We ran r²SCAN on LaYSc2Se4 in P2/m and found that its C_abs/V of a small sphere in water (400–700 nm) is 40 μm²/μm³ and its C_abs/V of a small sphere in water (700–1350 nm) is 11 μm²/μm³.
When BaNiF5 in No. 19 is calculated with r²SCAN+U, the hole eff. mass (c direction) is 4.3 m_0, the effective mass of holes in the b direction is 4.7 m_0 and the mh* (∥ a) is 6.2 m_0.
We ran r²SCAN+rVV10 on Eu2TeI2 in No. 164 and found that its formation energy per atom is -1.89 eV atom⁻¹.
We ran r²SCAN+rVV10 on Bi2Se3 in C2/m and found that its E above hull is 33 meV atom⁻¹, its atomisation energy per atom is 3.05 eV atom⁻¹, its theoretical density is 7.31 g/cm^3 and its formation energy with SOC is -0.306 eV atom⁻¹. In the lab, Bi2Se3 (R-3m) shows a cohesive energy of 2.62 eV per atom (heats of formation) and a formation enthalpy of -139.6 kJ/mol (powder, 298 K, EMF of concentration cells). In the lab, Bi2Se3 (tetradymite, R-3m) shows a density of 7.51 g/cm³.
When BaSiTeO6 in No. 163 is calculated with r²SCAN, the C11 is 262 GPa, the C12 is 104 GPa, the C13 is 55.7 GPa, the C33 is 152 GPa, the C44 is 40.8 GPa and the C15 is 20.4 GPa.
We ran r²SCAN on Ca3AuGa3Ge2 in No. 189 and found that its density of states at the Fermi energy is 0.17 per eV per atom.
When Tl3Sc2UTe6 in No. 12 is calculated with r²SCAN+rVV10 shifted to the HSE06 gap, the calculated onset–gap separation (E_onset − E_gap) is 0.02 eV, the direct optical absorption onset E_onset at 10 μm⁻¹ is 1.03 eV, the direct optical absorption coefficient α at λ = 589 nm is 4.8 per μm and the maximum theoretical PV efficiency for a 0.5-micrometer-thick absorber (direct absorption only) is 27.1 %.
When YAu4Zn3 in No. 166 is calculated with r²SCAN, the real part ε1 of the complex permittivity for 633 nm light is -17 and the ε2 at 633 nm is 14.